Simulation summary

Measurements on undoped MgCu2SiS4 (Pmn21) find a band gap of 3.2 eV (powder, UV/Vis/NIR diffuse reflectance). When the point defect Sb_{Si} in MgCu2SiS4 (I-42m) (on 1 of 4 sublattice sites) is calculated with HSE06 hybrid DFT, the calculated largest E_g near the Fermi energy is 1.299 eV and the calculated occupied-unoccupied gap is 0.000 eV. When Ga6PSb5 (Pmm2) is calculated with r2SCAN+D4, the calculated largest E_g near the Fermi energy is 0.357 eV and the calculated occupied-unoccupied gap is 0.357 eV.